{"compound": "h-BN-type magnesium oxide", "experiment": "MgO (Fm-3m): volume 9.35 Å³/atom (300 K, diffraction)", "method": "MACE-MPA-0 (machine-learned potential)", "volume [Å³ per atom]": 11.2}